- WS2 (space group P-6m2): hybrid DFT (HSE06) computed Eg^dir 2.29 eV; vs measured: WS2 (phase not stated): smallest direct gap = 2.06 eV (77 K, A exciton transition energy, exciton binding not added)
- BN (space group P-6m2): hybrid DFT (HSE06) magnetic moment 0.00 μ_B/atom
- RbBOF2 (space group Cmc21, no. 36): DFT (r2SCAN) formation enthalpy -2.96 eV atom⁻¹
- wurtzite zinc oxide (space group P63mc, no. 186): hybrid DFT (HSE06) volume per atom 11.9 Å3/atom; vs measured: volume = 11.90 Å³/atom (293 K, diffraction)
- SnGeOF2 (space group C2/m, no. 12): the Bethe-Salpeter equation (on r2SCAN's bands) BSE-calculated electron–hole binding energy of the lowest-lying spin-singlet exciton 0.645 eV, singlet–triplet energy gap ΔEST 612.8 meV
- MoTeO6 (space group Pc, no. 7): DFT (r2SCAN) computed band gap Eg 2.11 eV
- Hg2Br (space group C2/m, no. 12): r2SCAN+D4 computed band gap of the free-standing monolayer 1.58 eV
- ordered MnSe0.75S0.25 (space group P-43m, no. 215): r2SCAN+rVV10 electron effective mass 1.14 m_e
- ZnGa2ZrN4 (space group R3m, no. 160): r2SCAN+rVV10 (remark: without LO-TO splitting) highest-frequency Γ mode without LO–TO splitting 754 1/cm
- CaMgZn (space group Pnma, no. 62): DFT-PBEsol density 3.01 g/cm³, density of states at the Fermi level 0.58 per eV per atom
- AgI (silver iodide) (space group Cm, no. 8): DFT (r2SCAN) formation enthalpy -0.28 eV atom⁻¹; vs measured: AgI (phase not stated): formation enthalpy = -61.84 kJ/mol (298 K)
- RbCaI3 (space group Pnma, no. 62): r2SCAN, without spin-orbit coupling electron effective mass 1.34 m_e
- Ga4Al2O9 (space group P-3c1, no. 165): DFT (r2SCAN) density 5.70 g/cm³, energy relative to the most stable decomposition products 19 meV atom⁻¹, cohesive energy (E_coh) 5.42 eV atom⁻¹
- KSrNbO4 (space group I4mm, no. 107): a learned potential, harmonic, on a structure that the potential relaxed and DFT didn't frequency of the softest zone-centre optic mode with a machine-learning interatomic potential (negative when imaginary) -88 1/cm, ML-potential frequency of the top Gamma-point phonon excluding the LO shift 698 1/cm, lowest cell-doubling zone-boundary phonon frequency (MLIP, imaginary modes shown as negative) -82 1/cm, frequency of the most unstable phonon mode with a machine-learned interatomic potential (negative, or 0 if all modes are stable) -88 1/cm, highest phonon wavenumber calculated with a machine-learning force field 897 1/cm
- CsRhPd2Sb2 (space group P-3m1, no. 164), wavelength: 633, thickness: 10: DFT-PBEsol average C_abs/V of a small sphere in water (λ = 400–700 nm) 23.8 μm² per μm³, average C_abs/V of a small sphere in water (λ = 700–1350 nm) 6.5 μm² per μm³, mean imaginary relative permittivity ε″ due to interband transitions in the 800–2500 nm range 12.1
- V2O5 (vanadium(V) oxide) (space group P212121, no. 19): DFT (r2SCAN) formation enthalpy -2.44 eV atom⁻¹; vs measured: V2O5 (Pmmn): formation enthalpy = -370.6 kcal/mol (298.15 K)
- rock-salt ThGe: phonons alone in r2SCAN, at 300 K electronic mean free path ℓ at T = 300 K 24.5 nm
- WSb2O6 (space group Pc, no. 7), gap: HSE06, wavelength: 1310, thickness: 500: DFT (r2SCAN) computed EP at the smallest direct gap 0.01 eV
- La2RhBi4 (space group P-4m2, no. 115): r2SCAN+rVV10 density 9.59 g/cm³, energy relative to the most stable decomposition products 80 meV atom⁻¹, cohesive energy (E_coh) 4.26 eV atom⁻¹, density of states at the Fermi level 0.82 per eV per atom
- AuGeAs (space group Cc, no. 9): hybrid DFT (HSE06) computed band gap Eg 0.42 eV
- SrAu2Si2 (space group I4/mmm, no. 139): linear response in PBEsol electron-phonon mass enhancement parameter λ 0.42
- K2NiF4-type calcium orthogermanate (space group I4/mmm, no. 139): DFT (r2SCAN) electron effective mass 0.46 m_e
- La4Pb3 (space group I-43d, no. 220): r2SCAN+rVV10 volume per atom 34.3 Å3/atom; vs measured: volume = 33.81 Å³/atom (diffraction)
- LiICl6 (space group R-3, no. 148): r2SCAN+rVV10 computed Eg^dir 2.62 eV
- Heusler DyPd2In: a learned potential, quasi-harmonic to first order, on a structure that the potential relaxed and DFT didn't average linear thermal expansion coefficient at 300 K (machine-learning potential) 15.3 ppm/°C, average coefficient of linear thermal expansion between 300 and 1000 K from a machine-learned interatomic potential 15.5 ppm/°C, MLIP-predicted mode-averaged Gruneisen parameter at T = 300 K 2.49, αV KT (300 K, ML potential) 5.36 MPa/K, linear thermal expansion coefficient along the a axis at 300 K from a machine-learning potential 15.3 ppm/°C, MLIP-predicted axial thermal expansion coefficient αb at 300 K 15.3 ppm/°C
- PbSO4 (space group Cmcm): DFT (r2SCAN) energy relative to the most stable decomposition products 11 meV atom⁻¹
- Li2SnTe2 (space group P-3m1, no. 164): r2SCAN+rVV10 (remark: without LO-TO splitting) highest-frequency Γ mode without LO–TO splitting 347 1/cm
- CoRu2Ga3Ge2 (space group P-1, no. 2): DFT (r2SCAN) magnetic moment 0.00 μ_B/atom
- ullmannite-type PdSbTe: isotropic Eliashberg theory in PBEsol isotropic Migdal–Eliashberg critical temperature 0.0 K; vs measured: PdSbTe (pyrite type, Pa-3): superconducting temperature = 1.2 K
- Ti2NbRe (space group Fm-3m, no. 225): DFT (r2SCAN) maximum local moment m_max 0.57 μ_B, μ0M 0.00 T, modulus of the electron spin polarization P(EF) 0.0 %, min(E_non-FM) − EFM -5 meV per magnetic atom
- Br2O (dibromine monoxide) (space group I41/amd, no. 141): r2SCAN+D4 formation enthalpy 0.28 eV atom⁻¹
- Ca3Pd2H7 (space group I4/mmm, no. 139): r2SCAN+rVV10 difference between the maximum and minimum plasma frequencies 4.75 eV